Calculated properties

pyrite-type NiS2 [Pa-3], neutral S vacancy, 24-atom cell, Ni-rich by MACE-MPA-0 (machine-learned potential) => E_f 0.2 eV
Bi2Mg2Eu(0001) slab [P-3m1, #164], 7.6 Å thin film by PBEsol => surface formation energy 0.6 J/m²
Au3AgCs4O4 [Fmm2, #42] by PBEsol => ΔE_f -0.8 eV per atom
AlNb4Te8(001) slab [F-43m, #216], 16.9 Å thin film by PBE => surface formation energy 0.2 J/m²
α-cristobalite SiO2 [P41212], (100) surface, 7.6 Å film by PBE0@PBE => computed smallest valence-to-conduction band gap at the same k-point 8.284 eV; vs experimental value: bulk SiO2 (P42/mnm): optical gap = 8.75 eV (single crystal, 290 K, optical absorption threshold)
ordered K0.6Na0.4Cl(100) slab [Immm, #71], 8.3 Å thin film by PET-OMat-S+D3(BJ) (machine-learned potential) => surface formation energy 0.4 J/m²
BiSnSbTe4 [R3m, #160], neutral vacant antimony site (Va_Sb), 28 atoms per supercell, pure elements as reference by MACE-MPA-0 (machine-learned potential) (remark: doubtful: it includes the strain energy of another functional's geometry) => E_f 0.7 eV
Mo3W4(110) slab [I4/mmm, #139], 4.4 Å thin film by PBEsol => E_vac − E_F 4.6 eV
GaIn2As2Sb(010) slab [Imm2, #44], 13.1 Å thin film by HSE03 => computed energy gap 0.9 eV
GeSSe, neutral S-on-Se antisite in a sheet, 36-atom cell by PBE (remark: doubtful) => electron affinity (EA) 5.9 eV
MgZn4S5, (11-20) film, about 8 Å thick (on the ordered crystal's own axes) by PBEsol => E_vac − E_VBM 6.2 eV
rock-salt hafnium mononitride [Fm-3m, #225], neutral vacant hafnium site (Va_Hf), N-rich limit, 32-atom supercell by r²SCAN (remark: doubtful) => E_f -2.3 eV